Formula & Symmetry & System & Method & Remark & Result & measured \\
\hline
Zn3WN4 & I-42m & -3% biaxial strain in the (100) plane & r2SCAN meta-GGA & - & cell parameter along the c axis 8.855 Å; mass per unit volume 7.621 g/cm^3; mean nearest-neighbour distance 1.926 Å; shortest N–neighbor distance in the first coordination shell 1.872 Å; largest N–ligand distance in the first coordination shell 2.033 Å; relative change in the (100) interplanar spacing 3.485 % & - \\
Al1 Nb1 O6 Sr2 & I4/m, No. 87 & uniaxial strain ∥ [110]: -2.4% & GGA-PBEsol & - & cell parameter along the c axis 7.837 Å; mass per unit volume 5.615 g/cm^3; mean nearest-neighbour distance 2.047 Å; shortest Al–neighbor distance in the first coordination shell 1.852 Å; largest Al–ligand distance in the first coordination shell 1.932 Å; average Poisson strain 0.650 % & - \\
2H-TaS$_2$ & P6$_3$/mmc, No. 194 & uniaxial strain ∥ [11$\bar{2}$0]: +1.5% & r²SCAN+D3(BJ) & - & cell parameter along the c axis 12.09 Å; mass per unit volume 6.988 g/cm^3; mean nearest-neighbour distance 2.460 Å; shortest S–neighbor distance in the first coordination shell 2.460 Å; largest S–ligand distance in the first coordination shell 2.475 Å; average Poisson strain -0.333 % & unstrained TaS2 (P63/mmc): a = 3.315, c = 12.06 Å (powder XRD); unstrained TaS2 (hexagonal, P63/mmc): density = 6.86 g/cm³ \\
Ag1 As1 Hg1 O4 & I$\bar{4}$, No. 82 & - & HSE06 hybrid DFT & doubtful: two programs disagree under PBEsol & cell parameter along the c axis 9.890 Å & - \\
As2 F2 O6 Sn1 & P$\bar{3}$m1, No. 164 & - & HSE06+D3 & doubtful: two programs disagree under rVV10 & cell parameter along the c axis 6.139 Å & - \\
Fe1 Ta5 & P4/mmm, No. 123 & +1.2% biaxial strain parallel to (100) & r2SCAN meta-GGA & - & cell parameter along the c axis 9.975 Å; mass per unit volume 15.59 g/cm^3; mean nearest-neighbour distance 2.782 Å; shortest Ta–neighbor distance in the first coordination shell 2.719 Å; largest Ta–ligand distance in the first coordination shell 3.483 Å; relative change in the (100) interplanar spacing -1.269 % & - \\
Ga4 Hf1 Sc3 Ta4 & I4mm, No. 107 & uniaxial strain ∥ [100]: -1.5% & r2SCAN meta-GGA & - & cell parameter along the c axis 14.96 Å; mass per unit volume 9.598 g/cm^3; mean nearest-neighbour distance 2.771 Å; shortest Sc–neighbor distance in the first coordination shell 2.791 Å; largest Sc–ligand distance in the first coordination shell 2.899 Å; average Poisson strain 0.232 % & - \\
In4AlPAs4 & R3m & -2% uniaxial strain along [11-20] & HSE06 hybrid DFT & - & cell parameter along the c axis 52.01 Å; mass per unit volume 5.120 g/cm^3; mean nearest-neighbour distance 2.551 Å; shortest Al–neighbor distance in the first coordination shell 2.453 Å; largest Al–ligand distance in the first coordination shell 2.549 Å; average Poisson strain 0.518 % & - \\
Al5N2P3 & R3m & -1.6% uniaxial strain along [11-20] & r2SCAN meta-GGA & - & cell parameter along the c axis 44.41 Å; mass per unit volume 2.654 g/cm^3; mean nearest-neighbour distance 2.080 Å; shortest N–neighbor distance in the first coordination shell 1.893 Å; largest N–ligand distance in the first coordination shell 2.143 Å; average Poisson strain 0.394 % & - \\
Cs1 H4 Rb3 Se4 & P1, No. 1 & uniaxial strain ∥ [100]: -1% & r2SCAN meta-GGA & doubtful: two programs disagree under PBEsol & cell parameter along the c axis 7.794 Å; shortest Rb–neighbor distance in the first coordination shell 3.088 Å & - \\
Ba1 Mn1 O6 W1 & P312, No. 149 & uniaxial strain ∥ [11$\bar{2}$0]: +1% & HSE06 hybrid DFT & - & cell parameter along the c axis 5.726 Å; mass per unit volume 6.048 g/cm^3; mean nearest-neighbour distance 1.985 Å; shortest Ba–neighbor distance in the first coordination shell 2.691 Å; largest Ba–ligand distance in the first coordination shell 2.698 Å; average Poisson strain -0.345 % & - \\
O6 Pb1 Sn1 Ti2 & Amm2, No. 38 & - & r2SCAN meta-GGA & doubtful: two programs disagree under PBEsol & cell parameter along the c axis 9.251 Å & - \\